Ni4MnO5 (R-3m) by r²SCAN+U → largest atomic moment 4.18 μB, magnetisation 0.00 T, lead of parallel spins over the best other order -105 meV per magnetic atom
distrontium iridium tetroxide (Pbam) by DFT-r2SCAN → largest atomic moment 0.45 μB, magnetisation 0.00 T, size of the spin polarisation at Fermi level 0.00 %, lead of parallel spins over the best other order -1.6 meV per magnetic atom; vs observed: Sr2IrO4 (I41/acd): ordered moment = 0.208 μB (for Ir, at 4 K, by neutron diffraction, on a single crystal); Sr2IrO4 (K2NiF4 type): saturation moment per atom = 0.02 μB (in a saturating field, weak ferromagnetism of canted antiferromagnet, isothermal magnetisation)
ZnMnS2 (P-4m2) by DFT-HSE06 → largest atomic moment 4.29 μB, magnetisation 0.00 T, lead of parallel spins over the best other order -76 meV per magnetic atom
Ti2VO6 (P4_2/mnm) by r²SCAN+rVV10 → largest atomic moment 0.77 μB, magnetisation 0.00 T, lead of parallel spins over the best other order -3 meV per magnetic atom
LiMnCoSb (F-43m) by DFT-r2SCAN → largest atomic moment 3.72 μB, magnetisation 0.85 T, size of the spin polarisation at Fermi level 100 %, lead of parallel spins over the best other order 131 meV per magnetic atom
Sc6ReRu7Sn2 (R-3m) by DFT-r2SCAN (remark: the magnetic order is undecided) → largest atomic moment 0.32 μB, magnetisation 0.03 T, size of the spin polarisation at Fermi level 13 %
Fe3Co9Si4 (Pm-3m) by DFT-r2SCAN → largest atomic moment 3.02 μB, magnetisation 1.41 T, size of the spin polarisation at Fermi level 83 %, lead of parallel spins over the best other order 77 meV per magnetic atom
AlCr(BO3)2 (C2/m) by DFT-r2SCAN → largest atomic moment 2.40 μB, magnetisation 0.00 T, lead of parallel spins over the best other order -14 meV per magnetic atom
LiCrTe2 (I4_1/amd) by DFT-r2SCAN → largest atomic moment 3.36 μB, magnetisation 0.38 T, size of the spin polarisation at Fermi level 54 %, lead of parallel spins over the best other order 22 meV per magnetic atom; vs observed: LiCrTe2 (P-3m1): ordered moment = 3.09 μB (for Cr, 1.8 K, neutron powder diffraction)
CaCo2 (Fd-3m) by DFT-r2SCAN → largest atomic moment 1.82 μB, magnetisation 0.71 T, size of the spin polarisation at Fermi level 62 %, lead of parallel spins over the best other order 61 meV per magnetic atom
Cs2NiO2 (I4/mmm) by r²SCAN+U → largest atomic moment 1.34 μB, magnetisation 0.00 T, lead of parallel spins over the best other order -3 meV per magnetic atom
NaCaBiN2 (Pmmm) by DFT-r2SCAN (remark: the magnetic order is undecided) → largest atomic moment 0.08 μB, magnetisation 0.05 T, size of the spin polarisation at Fermi level 66 %
RuVO4 (P-42_1m) by DFT-r2SCAN → largest atomic moment 0.44 μB, magnetisation 0.00 T, size of the spin polarisation at Fermi level 0.00 %
Sc14TiS18 (C2/m) by DFT-r2SCAN → largest atomic moment 1.11 μB, magnetisation 0.00 T, size of the spin polarisation at Fermi level 0.00 %, lead of parallel spins over the best other order -10 meV per magnetic atom
FeCrW2N4 (P2_1/m) by DFT-r2SCAN → largest atomic moment 3.24 μB, magnetisation 0.00 T, size of the spin polarisation at Fermi level 0.00 %, lead of parallel spins over the best other order -142 meV per magnetic atom
Cu4CoTa3O12 (R3) by r²SCAN+U → largest atomic moment 2.61 μB, magnetisation 0.00 T, lead of parallel spins over the best other order -2 meV per magnetic atom
Ni3GeO6 (R-3) by r²SCAN+U → largest atomic moment 1.65 μB, magnetisation 0.00 T, lead of parallel spins over the best other order -1 meV per magnetic atom
HgNiPtO4 (P4_122) by r²SCAN+U → largest atomic moment 1.69 μB, magnetisation 0.00 T, lead of parallel spins over the best other order -3 meV per magnetic atom
Ba6Pt2Si (P-3m1) by r²SCAN+rVV10 (remark: the magnetic order is undecided) → largest atomic moment 0.43 μB, magnetisation 0.00 T, size of the spin polarisation at Fermi level 0.00 %, lead of parallel spins over the best other order -1 meV per magnetic atom
BaTiSb (P4/nmm) by DFT-r2SCAN → largest atomic moment 1.04 μB, magnetisation 0.10 T, size of the spin polarisation at Fermi level 11 %, lead of parallel spins over the best other order 37 meV per magnetic atom
RaTcO3 (R-3m) by DFT-r2SCAN → largest atomic moment 1.42 μB, magnetisation 0.00 T
Co3TiO8 (P2_1/c) by r²SCANh (remark: the magnetic order is undecided) → largest atomic moment 0.63 μB, magnetisation 0.33 T, lead of parallel spins over the best other order 1 meV per magnetic atom
Mg2Ni4Cr3Mo3O24 (Amm2) by DFT-r2SCAN → largest atomic moment 1.60 μB, magnetisation 0.00 T, lead of parallel spins over the best other order -14 meV per magnetic atom
Mn2IrGa (F-43m) by OFR2 → largest atomic moment 3.09 μB, magnetisation 0.46 T, size of the spin polarisation at Fermi level 99 %